When RhPt5 [Cmmm] (+3% biaxial strain in the (010) plane, other dimensions held) is calculated with DFT-PBEsol (remark: without LO-TO splitting), the highest phonon wavenumber at q = 0 (without LO–TO splitting) is 172 cm-1.
When rhombohedral ordered HgSe0.75Te0.25 [R3m, rhombohedral] is calculated with Stillinger-Weber (force field) (remark: without LO-TO splitting), the highest phonon wavenumber at q = 0 (without LO–TO splitting) is 212 cm-1.
When tetragonal Pb3MgSe4 (lead magnesium selenide) [P4/mmm, tetragonal] is calculated with PET-OMat-S (machine-learned potential) (remark: without LO-TO splitting), the highest phonon wavenumber at q = 0 (without LO–TO splitting) is 208 cm-1.
When tetragonal Zr2NbTe2 (zirconium niobium telluride) [I4/mmm, tetragonal] is calculated with r2SCAN+D3(BJ) (remark: without LO-TO splitting), the highest phonon wavenumber at q = 0 (without LO–TO splitting) is 231 cm-1.
When CdZn2HgSeTe3 [Cm] (+1% biaxial strain in the (001) plane) is calculated with DFT-r2SCAN (remark: without LO-TO splitting), the highest phonon wavenumber at q = 0 (without LO–TO splitting) is 179 cm-1.
We ran DFT-HSE06 on PdAu4Sn [C2/m] (+2.25% biaxial strain in the (010) plane, other dimensions held) (remark: without LO-TO splitting) and found that its highest phonon wavenumber at q = 0 (without LO–TO splitting) is 125 cm-1.
When β-ZrNBr is calculated with HSE06+D3(BJ) (remark: without LO-TO splitting), the highest phonon wavenumber at q = 0 (without LO–TO splitting) is 639 cm-1.
When rock-salt SnSe (+1.2% uniaxial strain along [110]) is calculated with DFT-PBEsol (remark: doubtful; without LO-TO splitting), the highest phonon wavenumber at q = 0 (without LO–TO splitting) is 40 cm-1.
We ran SOGGA on tetragonal HfTi2InC (hafnium titanium indium carbide) [P4/mmm, tetragonal] (remark: without LO-TO splitting) and found that its highest phonon wavenumber at q = 0 (without LO–TO splitting) is 650 cm-1.
When tetragonal BaTa2O6 (barium tantalum oxide) [P4/mmm, tetragonal] is calculated with DFT-r2SCAN (remark: without LO-TO splitting), the highest phonon wavenumber at q = 0 (without LO–TO splitting) is 889 cm-1.
We ran SevenNet-0 (machine-learned potential) on monoclinic Sc2ZrPdPt2 intermetallic [C2/c, monoclinic] (+1% biaxial strain in the (001) plane) (remark: without LO-TO splitting) and found that its highest phonon wavenumber at q = 0 (without LO–TO splitting) is 188 cm-1.
When NiPtAl2 [P4/mmm] (-1.6% uniaxial strain along [001]) is calculated with DFT-HSE06 (remark: without LO-TO splitting), the highest phonon wavenumber at q = 0 (without LO–TO splitting) is 337 cm-1.
When Y2AsTe [R3m] is calculated with DFT-PBEsol (remark: without LO-TO splitting), the highest phonon wavenumber at q = 0 (without LO–TO splitting) is 218 cm-1.
When BeMgGe2As4 [I-42m] is calculated with PET-OMat-S (machine-learned potential) (remark: without LO-TO splitting), the highest phonon wavenumber at q = 0 (without LO–TO splitting) is 504 cm-1.
We ran PET-OMAD-S+D3(BJ) (machine-learned potential) on monoclinic MgSiO3 [C2/m, monoclinic] (remark: without LO-TO splitting) and found that its highest phonon wavenumber at q = 0 (without LO–TO splitting) is 1037 cm-1. In the lab, MgSiO3 (R-3) shows a highest zone-centre phonon of 802 cm⁻¹ (powder, 293 K, Raman spectroscopy).
We ran r2SCAN+D3(BJ) on Mg2Al2Te4Se [P-3m1] (-1% uniaxial strain along [1-100]) (remark: without LO-TO splitting) and found that its highest phonon wavenumber at q = 0 (without LO–TO splitting) is 420 cm-1.